VPO5 (P42/mbc): theory against experiment

Lattice constant a. Calculations give 9.093 Å with r2SCAN meta-GGA. Measurements give 9.055 Å (powder X-ray diffraction).

Lattice constant c. Calculations give 8.649 Å with r2SCAN meta-GGA. Measurements give 8.608 Å (powder X-ray diffraction).